Crystal  Symmetry  Theory  Cell volume per atom [Å3/atom]  experiment
Cu8TeSe3S4  P1  GGA-PBEsol  18.0  -
MgSc2Ir  #123  r2SCAN+SOC  20.5  -
FePt5Zn4  #123  GGA-PBEsol  13.9  -
Sn2Pb3STe4  #44  PET-MAD-S 1.6 (machine-learned potential)  32.9  -
Hf2Ta3WSn2  #6  PET-OMat-S (machine-learned potential)  20.0  -
ordered HfTe0.5Se0.5  #7  GGA-PBEsol  20.9  -
AgAlTe2  #14  GGA-PBEsol  28.9  AgAlTe2 (I-42d): volume = 29.31 Å³/atom (diffraction)
PtAgCu5Al  #160  GGA-PBEsol  12.9  -
B1 CaPo  -  r2SCAN+D4  34.6  -
Sc3RuCoAl3Ga  P-6  MACE-MPA-0 (machine-learned potential)  16.6  -
In6PAs5  #146  r²SCAN  28.0  -
ordered Zn0.75Hg0.25S0.25Se0.75  #6  MACE-MPA-0 (machine-learned potential)  24.5  -
Y3LuW4N12  #5  HSE  15.1  -
BaAg2O2  #141  r²SCAN  18.5  -
RbSiH3  P21/m  HSE  18.8  -
CaPd4Ga2Al  #166  PET-MAD-S 1.6 (machine-learned potential)  16.9  -
AlBNP  #156  vdW-DF3-opt2  11.6  -
La3Zn2Al  P4/mmm  r²SCAN  26.9  -
CoCuAl  I4mm  PET-OMat-S (machine-learned potential)  11.9  -
MgSnPAs  #9  SevenNet-0+D3(BJ) (machine-learned potential)  25.8  -
BaHfP2  #166  r²SCAN  24.5  -
Ba2CuAgNi2F12  #5  PET-OMat-S+D3(BJ) (machine-learned potential)  16.2  -
ScAu8Ga2  C2/m  PET-OMat-S (machine-learned potential)  18.0  -
Zr2TiPd4Sb4  I-42m  PET-MAD-S 1.6 (machine-learned potential)  22.5  -
PdNi2Sn4  #12  r²SCAN  18.7  -
Cu4Al  #12  GGA-PBEsol  12.1  -
TiTaPtAl3  #38  r2SCAN+SOC  15.6  -
La2TiN2TeS  #107  GGA-PBEsol  19.4  -
Rh4Co  #139  GGA-PBEsol  12.9  -
ZrClBr2  Cmcm  r2SCAN+D3(BJ)  29.4  -
Heusler Rh2CuSn  -  GGA-PBEsol  14.4  volume = 14.51 Å³/atom (diffraction)
ordered Ta0.25Nb0.75Zn3  #187  SevenNet-l3i5 (machine-learned potential)  15.9  -